First-principles data

At the Stillinger-Weber (force field) level, HgZnSe2 (P63mc) (on the lattice of HgZnS2) shows an elastic stiffness c44 of 28.66 GPa, a ν (Hill average) of 0.381, a longitudinal wave velocity of the polycrystalline aggregate of 3.939 km s⁻¹, a v<sub>t</sub> (polycrystal) of 1.729 km s⁻¹ and a Debye temperature (elastic) of 206.4 K.

At the SevenNet-0 (machine-learned potential) level, ordered Sc<sub>0.5</sub>In<sub>0.5</sub>N (R-3m) shows a minimum optical phonon frequency ω<sub>min</sub> at the Γ point (imaginary modes negative) of 138.2 cm⁻¹.

According to DFT-PBEsol, a sheet of MoS2 (on the lattice of MoSe2) has an E<sub>vac</sub> − E<sub>CBM</sub> of 4.78 eV.

According to PW91, NiTiZn<sub>2</sub> (Fm-3m) has a DOS near E<sub>F</sub> (about ±0.2 eV) of 0.507 states/eV per atom and an average Fermi velocity of 2.888 10⁵ m/s.

At the DFT-r2SCAN level, O<sub>5</sub>SnW (Cc) (pressure: 6 GPa) (remark: doubtful) shows a nearest-neighbor distance averaged over all atoms of 1.867 Å and a d<sub>max</sub> from Sn to its first coordination shell of 2.202 Å.

According to HSE06@PBE, alpha-Ge<sub>3</sub>N<sub>4</sub> has a calculated band gap of 3.72 eV.

At the PET-OMAD-S (machine-learned potential) level, Sn (I4/mmm) shows an atomic volume of 36.9 A^3/atom. As measured, Sn (I41/amd) has a volume of 27.05 Å³/atom (diffraction).

According to PET-OMat-S (machine-learned potential), AgMgTiTl (F-43m) (remark: without LO-TO splitting) has a highest optical phonon frequency at Γ of 209 cm⁻¹.